Computed values

Within r2SCAN, Ge-site In (next to 1 Ge and 4 Rh) in orthorhombic Ge₄IrRh₃Y₂ (space group C222) (sublattice concentration 1/12) is found to have a lattice constant a of 5.850 Å, a lattice constant b of 5.849 Å, a lattice constant c of 10.37 Å, a mean distance from the doped site to its 5 nearest neighbours of 2.596 Å and a change in volume per atom of 1.720 %.
orthorhombic PRhTa (space group Pnma) was studied in r2SCAN, where its lattice constant a equals 6.311 Å, its lattice constant b equals 3.735 Å and its lattice constant c equals 7.160 Å.
Within HSE06, imiterite (Ag₂HgS₂) (space group P2₁/c) is found to have a lattice constant a of 4.123 Å, a lattice constant b of 7.985 Å, a lattice constant c of 6.775 Å, a density of 7.577 g/cm³, a mean distance to the nearest neighbour of 2.438 Å and a β of the conventional cell of 109.2 °. When it is measured, a = 4.039, b = 8.005, c = 6.581 Å (diffraction, on the paper's own axes) and the density is 7.85 g/cm³ (imiterite).
Within r2SCAN, Ga substituting for Si (site 8 of 10) in SnSi5 (space group P1) (1 in 30) is found to have a lattice constant a of 3.960 Å, a lattice constant b of 7.982 Å, a lattice constant c of 8.947 Å, a mean distance from the doped site to its 4 nearest neighbours of 2.417 Å and a change in volume per atom of 0.237 %.
Within r2SCAN, tetragonal ScZn₃Zr₂ (space group P4/mmm) is found to have a lattice constant a of 3.303 Å, a lattice constant c of 10.10 Å, a density of 6.388 g/cm³, a mean distance to the nearest neighbour of 2.868 Å and a mean distance from Zr to its 8 nearest neighbours of 2.889 Å.
hexagonal AsC₂PTi₄ (space group P-6m2) was studied in r2SCAN, where its lattice constant a equals 3.203 Å and its lattice constant c equals 11.65 Å.
Within r2SCAN, Rb-site K in tetragonal ordered Cs₀.₇₅Rb₀.₂₅Br (space group I4/mmm) (sublattice concentration 1/5) is found to have a lattice constant a of 7.224 Å, a lattice constant c of 14.42 Å, a mean distance from the doped site to its 6 nearest neighbours of 3.489 Å and a change in volume per atom of -0.438 %.
trigonal AlMo₂N₄W (space group P3m1) was studied in r2SCAN, where its lattice constant a equals 2.971 Å and its lattice constant c equals 11.94 Å.
rock-salt strontium sulfide (space group Fm-3m) was studied in PBEsol, where its lattice constant a equals 5.977 Å, its density equals 3.724 g/cm³, its mean distance to the nearest neighbour equals 2.988 Å and its mean distance from S to its 6 nearest neighbours equals 2.988 Å. In the lab, it shows a = 6.019 Å and a density of 3.7 g/cm³ (NaCl type).
Within r2SCAN, monoclinic AlCu₃Ni (space group Cm) is found to have a lattice constant a of 4.486 Å, a lattice constant b of 2.605 Å, a lattice constant c of 10.31 Å, a density of 7.697 g/cm³, a mean distance to the nearest neighbour of 2.514 Å and a mean distance from Cu to its 12 nearest neighbours of 2.565 Å.
rock-salt MgSe (space group Fm-3m) was studied in HSE06, where its lattice constant a equals 5.456 Å, its density equals 4.223 g/cm³, its mean distance to the nearest neighbour equals 2.728 Å and its mean distance from Se to its 6 nearest neighbours equals 2.728 Å. When it is measured, a = 5.451 Å (NaCl type) and the density is 4.21 g/cm³ (rock salt).
Within r2SCAN, Ta-site Mn in orthorhombic Al₂Ta (space group Pnma) (sublattice concentration 1/8) is found to have a lattice constant a of 5.654 Å, a lattice constant b of 3.834 Å, a lattice constant c of 8.786 Å, a mean distance from the doped site to its 12 nearest neighbours of 2.813 Å and a change in volume per atom of -0.804 %.
Ti2SSe2Te (space group Pm) was studied in r2SCAN+D3(BJ), where its lattice constant a equals 6.288 Å, its lattice constant b equals 3.522 Å, its lattice constant c equals 6.178 Å, its density equals 5.017 g/cm³, its mean distance to the nearest neighbour equals 2.516 Å and its mean distance from Ti to its 6 nearest neighbours equals 2.569 Å.
Within r2SCAN, vanadium-site Zr in orthorhombic NbO₅V (space group Pnma) (sublattice concentration 1/4) is found to have a lattice constant a of 12.09 Å, a lattice constant b of 5.618 Å, a lattice constant c of 7.056 Å, a mean distance from the doped site to its 4 nearest neighbours of 1.935 Å and a change in volume per atom of 3.805 %.
trigonal AlGa₇N₅P₃ (space group P3m1) was studied in r2SCAN, where its lattice constant a equals 3.415 Å and its lattice constant c equals 22.59 Å.
Within r2SCAN+rVV10, Sb-site In (site 2 of 2) in rhombohedral GST124 (GeSb₂Te₄) (space group R3m) (sublattice concentration 1/8) is found to have a lattice constant a of 4.208 Å, a lattice constant c of 42.80 Å, a mean distance from the doped site to its 6 nearest neighbours of 3.036 Å and a change in volume per atom of -0.886 %.
Within r2SCAN, Ru-site Ir in CsCl-type ruthenium monosilicide (space group Pm-3m) (sublattice concentration 1/16) is found to have a lattice constant a of 2.918 Å, a mean distance from the doped site to its 8 nearest neighbours of 2.558 Å and a change in volume per atom of 0.484 %.
Ta-site Ti in hexagonal N₃NbTa₂ (space group P6₃/mmc) (sublattice concentration 1/16) was studied in r2SCAN, where its lattice constant a equals 2.912 Å, its lattice constant c equals 17.55 Å, its mean distance from the doped site to its 6 nearest neighbours equals 2.195 Å and its change in volume per atom equals -0.347 %.
La4RhO7 (space group C2/m) was studied in r2SCAN, where its lattice constant a equals 13.61 Å, its lattice constant b equals 3.949 Å and its lattice constant c equals 9.464 Å.
Within r2SCAN, Al-site Si in kappa-AlCCo₃ (space group Pm-3m) (x_Si = 12.5%) is found to have a lattice constant a of 3.682 Å, a mean distance from the doped site to its 12 nearest neighbours of 2.549 Å and a change in volume per atom of -0.273 %.
Within r2SCAN, orthorhombic zinc germanium nitride (space group Pna2₁) is found to have a lattice constant a of 5.453 Å, a lattice constant b of 6.434 Å, a lattice constant c of 5.193 Å, a density of 6.052 g/cm³, a mean distance to the nearest neighbour of 1.900 Å and a mean distance from Ge to its 4 nearest neighbours of 1.863 Å. When ZnGeN2 (Pna21) is measured, a = 5.467, b = 6.446, c = 5.191 Å (powder XRD, on the paper's own axes).
Within r2SCAN, NaTlO2 (space group I41/amd) is found to have a lattice constant a of 4.805 Å, a lattice constant c of 9.303 Å, a density of 8.022 g/cm³, a mean distance to the nearest neighbour of 2.213 Å and a shortest distance between two atoms of 2.147 Å.
Within r2SCAN, Te substituting for As in In5GaAsSb5 (space group P3m1) (1 in 4) is found to have a lattice constant a of 4.558 Å, a lattice constant c of 22.38 Å, a mean distance from the doped site to its 4 nearest neighbours of 2.962 Å and a change in volume per atom of 1.506 %.
Within r2SCAN, orthorhombic Al₄Pt₂TaTi (space group Pmm2) is found to have a lattice constant a of 3.673 Å, a lattice constant b of 3.959 Å and a lattice constant c of 8.490 Å.
O-site Se (3-fold site) in beta-silver gallium oxide (sublattice concentration 1/16) was studied in HSE06, where its lattice constant a equals 5.596 Å, its lattice constant b equals 7.283 Å, its lattice constant c equals 5.633 Å, its mean distance from the doped site to its 2 nearest neighbours equals 2.375 Å and its change in volume per atom equals 3.870 %.
Ag2Cu7 (space group R-3) was studied in r2SCAN, where its lattice constant a equals 4.576 Å and its lattice constant c equals 19.13 Å.
Co-site Zn (next to 2 Co and 10 Cu) in orthorhombic Co₂Cu₅Pt (space group Cmmm) (sublattice concentration 1/8) was studied in r2SCAN, where its lattice constant a equals 5.138 Å, its lattice constant b equals 7.284 Å, its lattice constant c equals 5.180 Å, its mean distance from the doped site to its 12 nearest neighbours equals 2.580 Å and its change in volume per atom equals 0.501 %.
Within r2SCAN, Al-site Co in tetragonal AgAl₂CuS₄ (space group I-42m) (sublattice concentration 1/8) is found to have a lattice constant a of 5.306 Å, a lattice constant c of 11.16 Å, a mean distance from the doped site to its 4 nearest neighbours of 2.274 Å and a change in volume per atom of -0.295 %.
Within r2SCAN, tetragonal barium iron tantalate (Ba₂FeTaO₆) (space group P4/mmm) (remark: not the ground state) is found to have a lattice constant a of 4.023 Å and a lattice constant c of 8.323 Å.
Cl substituting for O (site 7 of 7) in CaMnP2O7 (space group P-1) (1 in 28) was studied in PBEsol, where its lattice constant a equals 6.663 Å, its lattice constant b equals 6.471 Å, its lattice constant c equals 7.103 Å, its mean distance from the doped site to its nearest neighbour equals 2.271 Å and its change in volume per atom equals 6.753 %.
Within PBEsol, Pt-site Sn in antiperovskite Cr₃NPt (x_Sn = 25%) (remark: not the ground state; doubtful) is found to have a lattice constant a of 3.811 Å, a mean distance from the doped site to its 12 nearest neighbours of 2.786 Å and a change in volume per atom of 1.809 %.
orthorhombic La₄Mg₃ (space group Cmmm) was studied in r2SCAN, where its lattice constant a equals 6.165 Å, its lattice constant b equals 10.74 Å and its lattice constant c equals 6.777 Å.